Formula	Space group	System	Functional	Remark	Result	measured
Na3As	P63/mmc	-	PET-OMat-S (machine-learned potential)	-	formation energy -0.42 eV per atom	formation enthalpy = -205 kJ/mol, or -0.531 eV/atom (single crystal, 298.15 K)
NbMo3S6Se2	Pm	-	GFN1-xTB (tight binding)	doubtful: it relaxed to a cell whose proportions differ from the given one's by over 8%	bulk modulus 52 GPa	-
GeHfO3	Amm2	-	DFT (PBEsol)	doubtful: it includes the strain energy of another functional's geometry	formation energy -2.41 eV per atom	-
Hf2N2O	C2/c	ε_biax = -3% in the (001) plane	DFT (r2SCAN)	-	calculated smallest direct gap 2.568 eV	-
Ag2TaNbO6	R3	-	MACE-MPA-0 (machine-learned potential)	without LO-TO splitting	highest zone-center phonon 868 cm⁻¹	-
Hf2Si4C3Ge3	P3m1	-	optB88-vdW	doubtful: it includes the strain energy of another functional's geometry	formation energy 0.11 eV per atom	-
In3Ga3P5As	P3m1	-	GFN1-xTB (tight binding)	without LO-TO splitting	highest zone-center phonon 360 cm⁻¹	-
Ni2AgCu	Fm-3m	-	DFT (PBE)	doubtful	density of states within about 0.2 eV of the Fermi level 1.299 states/eV per atom; spin polarisation near the Fermi level -56.99 %	-
B2 NiAl	Pm-3m	-2% uniaxial strain along [111]	PET-OMAD-S (machine-learned potential)	-	volume 11.6 Å³ per atom	unstrained NiAl (Pm-3m): volume = 11.96 Å³/atom (diffraction)
Na2Al2SiGe	P4mm	-	DFT (PBE)	-	volume 21.3 Å³ per atom	-
Ga2NP	R3m	-	SCAN	-	density of states within about 0.2 eV of the Fermi level 0.058 states/eV per atom	-
Sc2Ge2Te5	P-3m1	-	hybrid DFT (HSE06)	-	calculated band gap 1.02 eV	-